Calculated properties

Q: What does LDA give for V3TiC2 (space group P3m1) (on the lattice of TiTa3C2)?
A: The magnetization M is 0.00 Bohr magnetons per atom.

Task: estimate the LDA result for TiO (space group P-62m).
Answer: volume per atom 9.9 Å³/atom
As measured, TiO (Fm-3m) has a volume of 9.11 Å³/atom (diffraction).